Experiment gives IrAl (Pm-3m) a formation enthalpy of -185.5 kJ/mol, or -0.9613 eV/atom (powder, direct synthesis calorimetry).
Task: estimate the DFT (LDA) result for B2 IrAl (Pm-3m) (remark: doubtful: it includes the strain energy of another functional's geometry).
Answer: formation energy -1.0 eV per atom

Task: estimate the DFT-PBEsol result for TaVSi4 (P4/mmm) (1 + 1 superlattice).
Answer: density of states within about 0.4 eV of the Fermi level 0.348 states/eV per atom

Task: estimate the hybrid DFT (HSE06) result for CuAgSc₂S₄ (I-4) (1:1 superlattice).
Answer: density 3.557 g/cm³, mean distance to the nearest neighbour 2.409 Å, lattice constant a 5.598 Å, lattice constant c 11.61 Å, mean distance from Cu to its 4 nearest neighbours 2.361 Å and mean distance from Ag to its 4 nearest neighbours 2.564 Å

Q: What does PET-OMat-S (machine-learned potential) give for NbFeNi₂ (P4/mmm)?
A: The bulk modulus is 166 GPa.

In the lab, Al (Fm-3m) shows a volume of 16.60 Å³/atom (diffraction).
Q: What does DFT-PBEsol give for Al (Cmcm)?
A: The volume is 17 Å³ per atom.

Q: What does MACE-MPA-0 (machine-learned potential) give for Ti2CdAu (Pmm2) (3 + 3 superlattice)?
A: The shear modulus (Hill average) is 42.87 GPa, the Young's modulus (Hill average) is 114.3 GPa, the Poisson's ratio (Hill average) is 0.333, the longitudinal speed of sound in a polycrystal is 4.245 km/s, the transverse speed of sound in a polycrystal is 2.124 km/s and the elastic Debye temperature is 272.2 K.

Task: estimate the DFT-PBEsol result for Sn₂MoWO₈ (Imm2) (1:1 superlattice) (remark: doubtful).
Answer: formation energy -1.8 eV per atom

Task: estimate the MS-B86bl result for a 2D sheet of Ni₃GeTe₂ (parallel-stacked bilayer, Te on top of Ge).
Answer: work function 4.2 eV

Task: estimate the WC result for Ga (Cmcm).
Answer: density of states within about 0.4 eV of the Fermi level 0.356 states/eV per atom

Task: estimate the TASK result for Sr2H2O2ClBr (P3m1).
Answer: onset of strong absorption (10 per μm) 8.270 eV, reflectance at 589 nm 5.084 %, refractive index at 589 nm 1.582, extinction coefficient at 589 nm 0.000, refractive index at 193 nm 1.757 and extinction coefficient at 193 nm 0.000

Q: What does PET-OMat-S (machine-learned potential) give for NbAlCo₄ (Pmma) (2:2 superlattice)?
A: The shear modulus (Hill average) is 73.01 GPa, the Young's modulus (Hill average) is 193.4 GPa, the Poisson's ratio (Hill average) is 0.325, the longitudinal speed of sound in a polycrystal is 5.932 km/s, the transverse speed of sound in a polycrystal is 3.022 km/s and the elastic Debye temperature is 436.6 K.

Q: What does hybrid DFT (HSE06) give for a 2D sheet of Mn₂SSe₂ (2L, parallel orientation, Se eclipsing Se)?
A: The magnetic moment is 1.6 μB per atom.

Task: estimate the rVV10 result for TaNbPt₂Se₆Te₂ (P3m1) (1:1 superlattice).
Answer: volume 24 Å³ per atom

Task: estimate the MS2 result for Ba₂CPNIBr (Cm) (1:1 superlattice).
Answer: formation energy -1.3 eV per atom

Task: estimate the DFT (r2SCAN) result for La₂NiPtCu₄ (Pc) (2:2 superlattice).
Answer: density 8.684 g/cm³, mean distance to the nearest neighbour 2.548 Å, lattice constant a 5.441 Å, lattice constant b 8.446 Å, lattice constant c 7.318 Å and β of the conventional cell 116.7 °

Q: What does hybrid DFT (HSE06) give for CuScS2 (I-42d)?
A: The formation energy is -1.3 eV per atom.